{"formula": "tetragonal AgMg₂", "sg": "I4/mmm", "case": "(001) face, 15.1 Å thin film", "xc": "SevenNet-0 (machine-learned potential)", "surface energy [J/m2]": 0.5}
{"formula": "titania(B)", "sg": "C2/m", "case": "(001) face, 6.3 Å thin film", "measured": "TiO2 (P42/mnm): ionisation energy 7.36 eV (single crystal, (001) face, photoelectron spectroscopy)", "xc": "PBE", "ionization energy [eV]": 6.9}
{"formula": "tetragonal AlNO₄", "sg": "I-4", "case": "(100) face, 6.9 Å thin film", "xc": "PBE", "mean distance to the nearest neighbour [Å]": 1.411, "distance between the film's outermost nuclei [Å]": 8.394, "shortest distance between two atoms [Å]": 1.209}
{"formula": "TiTa2NbC4", "sg": "Cmmm", "case": "Ge substituting for C (next to 1 Nb, 4 Ta and 1 Ti), 6.25% Ge", "xc": "LDA", "density of states within about 0.4 eV of the Fermi level [states/eV per atom]": 0.331}
{"formula": "LiNaAg2O2", "sg": "C2/c", "case": "neutral Ag-on-Na antisite, 24-atom cell", "xc": "HSE06@PBE", "calculated widest gap near the Fermi level [eV]": 1.942, "calculated gap between filled and empty levels [eV]": 1.942}
{"formula": "Ga3AsSb2", "sg": "Imm2", "case": "(010) surface, 6.4 Å film", "xc": "PBEsol+D3(BJ)", "remark": "doubtful: it includes the strain energy of another functional's geometry", "surface energy [J/m2]": 0.9}
{"formula": "C54 titanium digermanide", "case": "(010) face, 6.4 Å thin film", "xc": "r²SCAN+rVV10", "work function [eV]": 4.7}
{"formula": "orthorhombic platinum(IV) sulfide", "sg": "Pnnm", "case": "(001) face, 9.2 Å thin film", "xc": "PBE", "density of states within about 0.2 eV of the Fermi level [states/eV per atom]": 0.507}
{"formula": "InGa2P3", "sg": "P63mc", "case": "(10-10) surface, 10.2 Å film", "xc": "HSE06@PBE", "calculated band gap [eV]": 1.8}
{"formula": "rhombohedral Si₅Ge₃Sn₂", "sg": "R3m", "xc": "PET-OMat-S (machine-learned potential)", "energy of formation [eV/atom]": 0.1}
{"formula": "trigonal Pt₂Rh", "sg": "P-3m1", "case": "Pd substitutional on Rh (Pd(Rh)), +1.5% biaxial strain in the (0001) plane (cubic {111}), 25% Pd substitution", "xc": "PBE", "density of states within about 0.4 eV of the Fermi level [states/eV per atom]": 1.665}
{"formula": "cubic magnesium silicide", "sg": "Fm-3m", "case": "(111) face, 11.0 Å thin film", "xc": "PBE", "electron affinity [eV]": 2.6}
{"formula": "trigonal ZnCdSSe", "sg": "P3m1", "case": "(11-20) face, 4.1 Å thin film", "xc": "PBEsol+D3(BJ)", "electron affinity [eV]": 3.7}
{"formula": "rhombohedral Zn₃MgO₄", "sg": "R3m", "case": "neutral O vacancy defect (Vac(O)) (site 1 of 4), calculated in a cell of 32 atoms", "measured": "Mg0.25Zn0.75O (alloy, wurtzite, P63mc): band gap 3.8 eV (film, 300 K, optical absorption)", "xc": "revPBE", "calculated widest gap near the Fermi level [eV]": 1.328, "calculated gap between filled and empty levels [eV]": 1.328}
{"formula": "tetragonal MgTe₃", "sg": "P-42₁m", "xc": "rVV10", "volume [Å³/atom]": 35}
{"formula": "Ag2BiO3", "sg": "Pc", "case": "Hg substituting for Ag (site 1 of 4), 1 in 8", "xc": "PBE+D3(BJ)", "remark": "doubtful: it includes the strain energy of another functional's geometry", "substitution energy [eV]": -0.2}